With HSE06, we obtain for tetragonal CdZnSe2 [P-4m2] a calculated least direct gap of 1.84 eV. In the lab, CdZnSe2 (alloy, F-43m) shows a band gap of 2.1 eV (experimental value quoted from Adachi's 2009 compilation).
Calculations on BaGa2SiS6 [P1] (no spin) with HSE06 yield a calculated least direct gap of 3.86 eV and a density of 3.52 g/cm³. In experiments on BaGa2SiS6 (alloy, R3), the band gap is 3.75 eV. In experiments on BaGa2SiS6 (trigonal, R3), the density is 3.622 g/cm³ (calculated from lattice parameters, X-ray).
Calculations on Cd3TeS2 [Fdd2] with HSE06 yield a calculated least direct gap of 1.63 eV, a density of 5.15 g/cm³ and an energy above competing phases of 27 meV/atom.
With r2SCAN+U, we obtain for β-MgMoO4 a calculated least direct gap of 4.18 eV. In the lab, MgMoO4 (C2/m) shows a band gap of 4.97 eV (single crystal, optical absorption edge).